Simulation summary

| Formula | Symmetry | Case | experiment | Method | Remark | Result |
|---|---|---|---|---|---|---|
| CCl3F3Si | C2/m | - | - | HSE06+D3 | - | electron band mass 1.31 m0 |
| Pd2SrSi2 | #129 | - | - | HISS | - | D(E) averaged from about 0.2 eV below to about 0.2 eV above E_F 0.331 states/eV per atom |
| PbS | #11 | in the SnS lattice | - | r²SCAN+rVV10 | - | mean distance to the closest neighbouring atom 2.668 Å; ⟨d_NN⟩ (Pb site, 5-fold coordination) 2.879 Å |
| Pb2SrBaSe4 | #10 | - | - | PET-MAD-S 1.6 (machine-learned potential) | - | atomic volume 31.6 A^3/atom |
| CdLi2SiS2Se2 | #5 | - | - | PET-MAD-S 1.6 (machine-learned potential) | - | atomic volume 22.1 A^3/atom |
| Ti8Si2C3N | #8 | +3% shear deformation between [001] and [010] | - | HSEsol | - | D(E) averaged from about 0.4 eV below to about 0.4 eV above E_F 0.312 states/eV per atom; strain energy 5.762 meV per atom; shearing stress 5.082 GPa |
| CuPd2Pt3 | #164 | - | - | vdW-DF3-opt2 | - | D(E) averaged from about 0.2 eV below to about 0.2 eV above E_F 1.549 states/eV per atom |
| Cu2BeGeS4 | #82 | - | - | DFT-HSE06 | - | theoretical smallest direct gap 2.527 eV; median optical transition energy 7.048 eV |
| Cr5B3 | I4/mcm | +0.75% biaxial strain in the (001) plane | unstrained Cr5B3 (I4/mcm): volume = 9.91 Å³/atom (diffraction) | DFT-HSE06 | - | atomic volume 8.9 A^3/atom |
| RuCo4Si5 | #83 | - | - | SevenNet-l3i5 (machine-learned potential) | doubtful: it relaxed to a cell whose proportions differ from the given one's by over 8%; without LO-TO splitting | highest-frequency Γ mode without LO–TO splitting 329 cm^-1 |
| IrFe4 | #87 | ε_biax = -2.4% in the (100) plane | - | DFT-PBEsol | - | D(E) averaged from about 0.2 eV below to about 0.2 eV above E_F 1.001 states/eV per atom; spin polarization around the Fermi energy 0.28 %; maximum site-projected spin moment 2.356 μ_B; average in-plane stress (tensile positive) -7.892 GPa |
| TiCrCl5 | #71 | - | - | DFT-r2SCAN | - | crystallographic density D_x 2.642 g/cc; mean distance to the closest neighbouring atom 2.350 Å; lattice constant a 4.630 Å; b-axis lattice constant 7.881 Å; cell parameter along the c axis 9.547 Å; Cl-site bond distance averaged over the first neighbor shell 2.372 Å |
| K2Cd2STeSe | Cm | +1.5% biaxial strain in the (001) plane, other dimensions held | - | DFT-HSE06 | - | theoretical bandgap 2.17 eV |
| GaAlPAs | P3m1 | +3% biaxial strain in the (0001) plane, other dimensions held | - | DD-PBE0 | - | theoretical smallest direct gap 1.263 eV |
| C3H9ClGe | #11 | under 4 GPa | - | HISS+SOC | - | electron band mass 1.16 m0 |
| PdPtFe4 | #216 | uniaxial [001] strain of -1% | - | DFT-PBEsol | - | D(E) averaged from about 0.2 eV below to about 0.2 eV above E_F 0.734 states/eV per atom; spin polarization around the Fermi energy -5.98 %; maximum site-projected spin moment 2.255 μ_B; magnetocrystalline anisotropy energy E_MCA (positive favors an easy axis) -0.051 meV per atom; volumetric magnetocrystalline anisotropy K_mc (positive for easy axis, negative for easy plane) -0.664 MJ/m³; orbital magnetic moment of the most magnetic element 0.034 μ_B |
| Pb2ZnFeO6 | #146 | - | - | TASK | - | theoretical bandgap 0.00 eV |
| C10H10Cl2CdN6O2 | P-1 | +1.2% biaxial strain in the (001) plane | - | HSE06+D3 | - | theoretical bandgap 3.92 eV |
| Cu3PSe4 | Pmn21 | +3% uniaxial strain along [100] | unstrained Cu3PSe4 (Pmn21): band gap = 1.35 eV (optical band gap) | GW (G0W0@r²SCAN) | doubtful: the result may owe much to the strain of another method's geometry | theoretical bandgap 0.58 eV |
| MnRaTeO6 | #149 | - | - | SCAN | - | net spin moment 0.33 μB/atom |
| CsIF6 | #166 | - | - | DFT-HSE06 | - | theoretical smallest direct gap 5.266 eV; median optical transition energy 9.643 eV |
| C12H16Cl4N2O6Pt | P-1 | at 2 GPa | - | HISS | - | theoretical smallest direct gap 3.112 eV |
| chalcopyrite InAgSe2 | #122 | - | band gap = 1.2 eV (polycrystal, 295 K, optical transmittance) | DFT-HSE06 | - | theoretical smallest direct gap 0.982 eV |
| Zr2CrMnCo2 | Cmcm | +3% biaxial strain in the (100) plane, other dimensions held | - | DFT-PBEsol | doubtful | mean distance to the closest neighbouring atom 2.591 Å; shortest bond length from Cr to its first coordination sphere 2.447 Å; longest Cr–neighbour distance in the first coordination sphere 2.502 Å |
| Ni4Pt7 | #2 | ε_biax = +2% in the (010) plane | - | PET-OMat-S (machine-learned potential) | - | strain energy 9.860 meV per atom; average in-plane stress (tensile positive) 5.537 GPa |
| CoRhIrV | #47 | - | - | DFT-PBEsol | - | atomic volume 12.5 A^3/atom |
| HfSe2 | #29 | - | - | DFT-r2SCAN | - | atomic volume 22.8 A^3/atom |
| AlIn2P3 | #12 | - | - | DFT-r2SCAN | - | atomic volume 19.8 A^3/atom |
| C9H9ClO3 | #4 | - | - | r²SCAN+D3(BJ) | doubtful | electron band mass 6.63 m0 |
| Ag4TeSe5 | I4/m | - | - | MACE-MPA-0 (machine-learned potential) | - | bulk modulus B 49 GPa |
| ScCu2Al3 | P6/mmm | - | - | PET-OMat-S (machine-learned potential) | - | elastic tensor component C44 72.00 GPa; VRH Poisson's ratio 0.221; speed of sound (longitudinal, polycrystalline) 6.528 km/s; polycrystalline transverse sound velocity 3.905 km/s; Θ_D (elastic) 511.2 K |
| WLaO4 | #15 | ε_biax = -1% in the (010) plane | - | DFT-PBEsol | - | atomic volume 13.3 A^3/atom |